First-principles data

According to r²SCAN+SOC, Al$_4$Zn$_4$Ag$_3$ (#2) has a density of states within about 0.4 eV of the Fermi level of 0.287 states/eV per atom.
At the DFT-PBEsol level, Al$_8$Ru$_3$FeNi$_4$La$_4$ (#121) shows a magnetic moment of 0.04 μB/atom.
At the r²SCAN+SOC level, ZrTiPt2Si2 (Pmc21) shows a density of states within about 0.4 eV of the Fermi level of 0.332 states/eV per atom.
At the r²SCAN+SOC level, NbTl$_2$CsTe$_4$ (#121) (remark: doubtful) shows an electron effective mass of 2.13 m_e.
According to SCAN+rVV10, a neutral Cl vacancy in a sheet of TeAsCl (36-atom supercell) (remark: doubtful) has an ionization potential of 5.70 eV.
According to r²SCAN+rVV10+SOC, a Sn dopant on a Bi site in BiZnSrF (#129) (1 out of 8) has a substitution energy of -0.01 eV.
According to DFT-r2SCAN, a neutral Co vacancy in In$_2$CoO$_4$ (#227) (28-atom supercell) has a net spin moment of the cell of 11 μB and a largest spin moment on one atom of 2.953 μB.
According to DFT-r2SCAN, an Au dopant on an Ag site (site 1 of 2) in Ag$_4$Pt$_3$ (#146) (1 out of 16) has a density of states within about 0.4 eV of the Fermi level of 0.599 states/eV per atom.
At the HSEsol level, the (11-20) surface of KCrO2 (P63/mmc) (4.6 Å film) (remark: not the ground state) shows a magnetic moment of 0.75 μB/atom.
According to MS-PBEl, Ni substituting for Pd (site 2 of 2) in MnFe2Co4Pd2 (P3m1) (12.5% Ni) has a density of states within about 0.4 eV of the Fermi level of 0.785 states/eV per atom, a spin polarisation near the Fermi level of -54.20 %, a net spin moment of the cell of 69.6 μB and a largest spin moment on one atom of 3.431 μB.
According to r²SCANh, β-V$_2$BaP$_4$O$_{14}$ (remark: doubtful) has a calculated widest gap near the Fermi level of 2.327 eV.
At the BLYP level, a neutral O vacancy (next to 1 Sb and 2 Y) in BiY$_2$SbO$_8$ (#65) (24-atom cell, μ$_i$ = μ$_i$(pure element)) (remark: doubtful: it includes the strain energy of another functional's geometry) shows a formation energy of 2.20 eV.
According to DFT-r2SCAN, the (100) surface of MgMnCu2S4 (I-42m) (13.3 Å film) has a work function of 5.44 eV.
At the DFT-r2SCAN level, W substituting for V in Nb2V3Al (R-3m) (1 in 12) shows a lattice constant a of 4.921 Å, a lattice constant c of 13.15 Å, a mean distance from the doped site to its 6 nearest neighbours of 2.563 Å and a change in volume per atom of 0.843 %.
At the MVS level, Sc substituting for Ti (site 1 of 2) in hexagonal BaTiO3 (P63/mmc) (1 in 6) shows a net spin moment of the cell of 1.006 μB and a largest spin moment on one atom of 0.111 μB.
According to DFT-PBEsol, PtAgCu2 (I4/mmm) has an elastic Debye temperature of 284.9 K.
According to MACE-MPA-0 (machine-learned potential), Ag$_5$Cu$_3$Pd (#44) has a formation energy of 0.04 eV/atom.
At the DFT-HSE06 level, a neutral Ni-on-Al antisite (next to 9 Al and 3 Ni) in NiCuAl2 (Cm) (36-atom cell) shows a density of states within about 0.4 eV of the Fermi level of 0.374 states/eV per atom.
At the DFT (LDA) level, Bi$_2$Sr$_4$S (#139) shows a formation energy of -1.28 eV/atom.
According to DFT-PBEsol, the AuYO(100) surface (#129) (9.5 Å thick film) has a surface energy of 1.07 J/m2.
At the MACE-MPA-0 (machine-learned potential) level, Zn$_8$Au$_3$AgTi$_4$ (#139) shows a volume of 16.1 Å³/atom.
At the DFT-r2SCAN level, the (11-20) surface of Hf3ZrCN2 (R3m) (8.0 Å film) shows a density of states within about 0.2 eV of the Fermi level of 0.481 states/eV per atom.
According to DFT-PBEsol, Sb substituting for Cu in LaCuO3 (R-3c) (1 in 8) (remark: doubtful) has a substitution energy of -2.86 eV.
According to HSE06+D3(BJ), a two-dimensional structure of ordered Zr$_{0.6}$Ti$_{0.4}$S$_2$ (#12) (2-layer-thick film) has an ionization potential of 6.80 eV.
According to DFT-r2SCAN, TlPbRbBr$_6$ (#149) (remark: doubtful) has a hole mass (harmonic mean over directions) of 4.544 m_e.
According to PET-OMat-S (machine-learned potential), Al$_4$Cu$_3$ (#166) has a bulk modulus of 102 GPa.
At the DFT-r2SCAN level, a vanadium dopant on a Cu site in chalcopyrite-type CuPN$_2$ (1 out of 8) shows a calculated widest gap near the Fermi level of 0.741 eV and a calculated gap between filled and empty levels of 0.000 eV.
At the HSE12s level, CoMg (#227) shows a density of states within about 0.4 eV of the Fermi level of 0.298 states/eV per atom, a spin polarisation near the Fermi level of -9.52 % and a largest spin moment on one atom of 2.419 μB.
At the DFT-r2SCAN level, CaBi2O6 (P-31m) shows a calculated band gap of 1.61 eV.
At the DFT-PBEsol level, a neutral N interstitial in Hf3ZrN2 (P-3m1) (36-atom cell, from the pure elements) shows a formation energy of -3.78 eV.
At the DFT (LDA) level, the FeSrO$_2$Cl(110) surface (#12) (10.8 Å thick film) (remark: not the ground state; doubtful: it includes the strain energy of another functional's geometry) shows a surface energy of 0.90 J/m2.
At the DFT-PBEsol level, neutral F in an interstitial position in SnZnO$_3$ (#155) (40-atom supercell) shows a calculated widest gap near the Fermi level of 1.090 eV and a calculated gap between filled and empty levels of 0.000 eV. When undoped SnZnO3 (R-3) is measured, the optical gap is 3.7 eV (at an unstated temperature, by optical absorption).